First-principles data

When Y2MnNiO6 in C2/m is calculated with r2SCAN, the maximum local spin moment is 2.757 μB. Experimentally, Y2MnNiO6 (P21/c) has an ordered moment of 3.12 μB (for Mn, 10 K, neutron powder diffraction).